Simulation summary

Compound; Space group; System; Method; Remark; Result; measured
VCl2; C2/m; sheared by +4.5% between the [010] and [001] axes; r2SCAN+D3(BJ); -; calculated band gap 2.32 eV; -
SrC2-II; C2/c; -; SCAN+rVV10; -; average volume per atom 19.0 Å^3/atom; volume = 19.25 Å³/atom (diffraction)
Zr2Rh6B; Fm-3m; -; DFT-r2SCAN; -; "mass density 10.46 g/cm^3; mean NN distance 2.233 Å; lattice constant a 8.015 Å; average nearest-neighbor distance at the 12-coordinate Zr site 2.834 Å"; -
YNi4Al; Cmmm; -; DFT-HSE06; without LO-TO splitting; ω_max(Γ) 387 cm^-1; -